First-principles data

Within DFT-HSE06, RbCsTe3 (Cmc21) is found to have a formation energy of -0.84 eV/atom. Within PET-OMAD-S (machine-learned potential), a LuLi2KSb2(11-20) slab (P-3m1) (4.6 Å thin film) is found to have a surface energy of 0.51 J/m2. Neutral V_Fe (site 3 of 3) in RhFe5 (P-3m1) (Fe-rich environment, 36 atoms per supercell) was studied in DFT-r2SCAN (remark: doubtful: it includes the strain energy of another functional's geometry), where its formation energy equals 1.89 eV. Within PET-MAD-S 1.6 (machine-learned potential), Hf3MoS4Te2Se2 (Cm) is found to have a shear modulus (Hill average) of 22.05 GPa, a Young's modulus (Hill average) of 56.31 GPa, a highest zone-centre vibration of the computed cell of 341.4 cm⁻¹, an energy of mixing from Hf2S2TeSe and Mo2S2TeSe in the Imm2 structure of 110.8 meV/atom, a Poisson's ratio (Hill average) of 0.277 and a longitudinal speed of sound in a polycrystal of 3.284 km/s. a BiMoO4(010) slab (Pnc2) (8.1 Å thin film) was studied in DFT (LDA), where its electron affinity equals 4.80 eV. Within HISS, Ag_Nb (site 3 of 3) in 4H-niobium diselenide (1 in every 12 substituted) is found to have a density of states within about 0.4 eV of the Fermi level of 0.570 states/eV per atom. Within r2SCAN+rVV10, Mg_Na in NaRb2AsF6 (Fm-3m) (1 in every 4 substituted) is found to have a substitution energy of 0.33 eV. V substituting for Sn in Ba3HfSn2O9 (P-3m1) (1 in 6) was studied in vdW-DF2, where its calculated widest gap near the Fermi level equals 1.985 eV and its calculated gap between filled and empty levels equals 0.000 eV. Within DFT-PBEsol, a calcium peroxide(010) slab (Pna21) (5.4 Å thin film) is found to have an ionization energy of 3.17 eV. V2Ti5HfN4 (Pm) was studied in DFT-r2SCAN, where its density of states within about 0.4 eV of the Fermi level equals 0.534 states/eV per atom. Mo3SiGe5 (C2) was studied in DFT-PBEsol, where its formation energy equals -0.26 eV/atom. Within DFT-r2SCAN, Ir4Sb3AsTe4 (P1) (remark: doubtful) is found to have a hole mass (harmonic mean over directions) of 0.301 m_e. Neutral Li_i in CsICl6 (R-3m) (32 atoms per supercell) was studied in DD-RSH-CAM (remark: doubtful: the cell's symmetry or starting geometry may have kept it from a lower structure), where its calculated widest gap near the Fermi level equals 1.529 eV, its net spin moment of the cell equals 1 μB and its largest spin moment on one atom equals 0.418 μB. Sb substituting for P (next to 4 In) in In5GaP4As2 (P-4m2) (1 in 8) was studied in DFT-PBEsol, where its substitution energy equals 0.58 eV. Within DFT-r2SCAN, Ga4ZnPd3Sr2 (P-4m2) is found to have a density of states within about 0.4 eV of the Fermi level of 0.481 states/eV per atom. Br_I in Cr2Se2ClI (Pmm2) (1 in every 4 substituted) was studied in rVV10, where its substitution energy equals -0.43 eV. Within DFT-HSE06, ZrHf2N (Cmmm) is found to have a calculated band gap of 0.00 eV. a Ga4Ir2Sc3(100) slab (C2/m) (8.5 Å thin film) was studied in PET-MAD-S 1.6 (machine-learned potential), where its surface energy equals 1.76 J/m2. Heusler SnNiRh2 was studied in DFT-PBEsol (remark: doubtful: the average over energy may be far from the value at the Fermi level itself, and can even change the other way), where its spin polarisation near the Fermi level equals -44.19 %. Within DFT-r2SCAN, a (001) thin film of IrLaGe (slab thickness of about 10 Å, surface indexed in the ordered cell) is found to have a work function of 3.46 eV. Zn15NbSe16 (I-43m) was studied in BEEF-vdW, where its calculated widest gap near the Fermi level equals 1.659 eV and its calculated gap between filled and empty levels equals 0.000 eV. a Cu2Au7(10-10) slab (P-62m) (6.7 Å thin film) was studied in EAM (force field), where its surface energy equals 1.33 J/m2. an AlOsMoLi(110) slab (F-43m) (10.6 Å thin film) was studied in optB86b-vdW, where its work function equals 4.20 eV. A neutral Ni vacancy in Hf2Pt3Ni3 (P63/mmc) (48-atom cell, from the pure elements) was studied in DFT-r2SCAN, where its formation energy equals 1.50 eV. Within MACE-MPA-0 (machine-learned potential), InPd6Gd2 (P-3m1) is found to have a shear modulus (Hill average) of 22.62 GPa, a Young's modulus (Hill average) of 62.89 GPa, an elastic constant C11 of 166.8 GPa, an elastic constant C12 of 70.67 GPa, an elastic constant C13 of 72.49 GPa and an elastic constant C33 of 110.2 GPa. Within DFT-HSE06, a L21 InPd2Mn(110) slab (8.9 Å thin film) is found to have a density of states within about 0.2 eV of the Fermi level of 0.344 states/eV per atom and a largest spin moment on one atom of 4.608 μB. Neutral V_Te (next to 3 Sb) in a sheet of ScSbSe2Te (30-site supercell, all Δμ = 0 relative to the elemental phases) was studied in MACE-MPA-0 (machine-learned potential), where its formation energy equals 1.31 eV. Within DFT-HSE06, Cl substituting for C in AgBC4N4 (P-43m) (6.25% Cl) is found to have a mean distance from the doped site to its nearest neighbour of 1.589 Å and a change in volume per atom of 3.155 %. Neutral Ge_Mn in TiNiSi-type NiMnGe (24 atoms per supercell) was studied in r2SCAN+rVV10, where its density of states within about 0.4 eV of the Fermi level equals 0.446 states/eV per atom, its spin polarisation near the Fermi level equals -14.79 %, its net spin moment of the cell equals 23.94 μB and its largest spin moment on one atom equals 3.680 μB. tantalum diselenide (P-6m2) was studied in r2SCAN+D3(BJ), where its volume equals 22.0 Å³/atom. When TaSe2 (P63/mmc) is measured, the volume is 21.75 Å³/atom (diffraction). Within DFT-HSE06, Te substituting for S (site 2 of 3) in a sheet of HfPt2S3Se3 (1 in 9) is found to have an electron affinity of 4.37 eV. Neutral V_K in CdKFCl2 (P21/m) (30 atoms per supercell) was studied in DFT-HSE06 (remark: doubtful: the k-mesh, or the interpolation on it, may be too coarse), where its calculated widest gap near the Fermi level equals 5.224 eV, its calculated gap between filled and empty levels equals 0.057 eV and its largest spin moment on one atom equals 0.281 μB.